[PET-OMat-S (machine-learned potential)] Mn in Im-3m: V/N = 11.3 Å3/atom [experiment: Mn (I-43m): volume = 12.20 Å³/atom (diffraction)]
[r2SCAN+rVV10] Ge2Sb4SeTe7 in Cm, -2.4% uniaxial strain along [010]: V/N = 30.3 Å3/atom
[PET-MAD-S 1.6 (machine-learned potential)] TaNbC2 in P-6, at 8 GPa: V/N = 11.9 Å3/atom
[DFT-PBE] Pb3CdSSe3 in R3m, -2% biaxial strain in the (0001) plane: CBM effective mass = 0.21 mₑ
[DFT-PBEsol] CaMnO3 in Pnma, no spin (remark: doubtful: it includes the strain energy of another functional's geometry): ΔE vs. FM start = 893.9 meV per Mn atom
[r2SCAN+SOC] In5Sb3As2 in I-4m2: V/N = 32.5 Å3/atom
[HSE06@PBE] Sr3CdF8 in Pm-3m: calculated direct gap Eg,dir = 6.959 eV
[PET-MAD-S 1.6 (machine-learned potential)] Sc5YN6 in C2/m: bulk modulus K = 183 GPa
[RPBE] Ga4Sn3Pb in I-42m (remark: doubtful): density of states N(E) averaged over approximately EF ± 0.2 eV = 0.490 states/eV per atom
[DFT-PBEsol] CoPt in P63/mmc: lowest ω_opt(Γ) (< 0 if imaginary) = 72.16 cm^-1
[DFT-PBEsol] Y2Se2HI in Pmm2, -3% biaxial strain in the (010) plane (remark: doubtful: the gap is so narrow that the bands may be crossed or inverted): calculated direct gap Eg,dir = 0.043 eV
[LAK] HfPtTe4 in P2/m, at 4 GPa: density of states N(E) averaged over approximately EF ± 0.2 eV = 0.295 states/eV per atom
[PBE+D3(BJ)] GaAl3AsSb3 in Cm, -2% biaxial strain in the (100) plane: CBM effective mass = 0.08 mₑ
[Tersoff (force field)] GeSi7 in Pm, +4.5% shear strain between [010] and [100]: E(ε) − E(0) = 5.988 meV atom⁻¹, τ = 2.089 GPa
[GW (G0W0@PBE)] In2AlP2As in Cm, +2% uniaxial strain along [010]: calculated electronic band gap = 1.56 eV
[DFT (LDA)] CoBi2GeO6 in R3, -0.75% biaxial strain in the (0001) plane: V/N = 11.5 Å3/atom